Calculated properties

## Ge9Si5 [Imm2], P substituting for Ge (site 1 of 9), 1 in 18
HSE06 results
calculated largest E_g near the Fermi energy: 0.638 eV
calculated gap between the highest occupied and lowest unoccupied levels: 0.000 eV

## ordered Cd₀.₂₅Zn₀.₇₅Se₀.₅Te₀.₅ [Amm2], substitutional Bi impurity at the Te site (next to 2 Cd and 2 Zn), 1 out of 8
HSE06 results
calculated largest E_g near the Fermi energy: 0.471 eV
calculated gap between the highest occupied and lowest unoccupied levels: 0.471 eV
cell spin magnetic moment: 1 Bohr magnetons
largest atomic spin magnetic moment: 0.243 Bohr magnetons

## silver arsenate (Ag₃AsO₄) [P-1], neutral O-site vacancy (site 2 of 4), cell size N_atoms = 32
HSE06 results
calculated largest E_g near the Fermi energy: 1.943 eV
calculated gap between the highest occupied and lowest unoccupied levels: 1.943 eV
expt.: undoped Ag3AsO4 (P-43n): band gap 1.55 eV (powder, diffuse reflectance)

## ordered Cd₀.₅Hg₀.₂₅Zn₀.₂₅S [Pm], substitutional P impurity at the S site (next to 3 Cd and 1 Zn), 6.25% P substitution
HSE06 results
calculated largest E_g near the Fermi energy: 1.528 eV
calculated gap between the highest occupied and lowest unoccupied levels: 0.000 eV

## Cu₂HfSe₃ [P2₁/m], neutral Cu antisite on the Hf site, cell size N_atoms = 24
SCAN0 results
remark: doubtful: a missing or small moment may come from starting with too little spin, or none
calculated largest E_g near the Fermi energy: 0.872 eV
calculated gap between the highest occupied and lowest unoccupied levels: 0.000 eV
cell spin magnetic moment: 0.000 Bohr magnetons
largest atomic spin magnetic moment: 0.000 Bohr magnetons

## Cd6SSeTe4 [Cm], neutral Cd vacancy (site 5 of 6), 24-atom cell
HSE06 results
calculated largest E_g near the Fermi energy: 1.717 eV
calculated gap between the highest occupied and lowest unoccupied levels: 0.000 eV

## Ba₃W₂O₉ [R-3c], substitutional Ga impurity at the W site, 1 out of 4
HSE06 results
calculated largest E_g near the Fermi energy: 2.403 eV
calculated gap between the highest occupied and lowest unoccupied levels: 2.391 eV
cell spin magnetic moment: 3 Bohr magnetons
largest atomic spin magnetic moment: 0.665 Bohr magnetons

## willemite-II Si3N4 [I-43d]
r2SCAN results
calculated largest E_g near the Fermi energy: 4.737 eV
calculated gap between the highest occupied and lowest unoccupied levels: 4.737 eV
expt.: Si3N4 (amorphous): band gap 5.0 eV (approximate value)

## TiMnO₄ [Cccm], neutral Ti antisite on the Mn site, cell size N_atoms = 36
MS1 results
calculated largest E_g near the Fermi energy: 1.742 eV
calculated gap between the highest occupied and lowest unoccupied levels: 1.742 eV

## Al₇P₂As₅ [Imm2], neutral P antisite on the As site (site 1 of 3), cell size N_atoms = 28
PBEsol results
calculated largest E_g near the Fermi energy: 1.266 eV
calculated gap between the highest occupied and lowest unoccupied levels: 1.266 eV

## Sn₂F₃Cl [P2₁3], neutral Cl-site vacancy, cell size N_atoms = 24
LDA results
remark: doubtful: the moment doesn't fit the electron count, so bands are partly filled on this k-mesh
calculated largest E_g near the Fermi energy: 2.619 eV
calculated gap between the highest occupied and lowest unoccupied levels: 0.000 eV

## Sr2CaWN4 [Pmn21]
HSE06 results
calculated largest E_g near the Fermi energy: 3.121 eV
calculated gap between the highest occupied and lowest unoccupied levels: 3.121 eV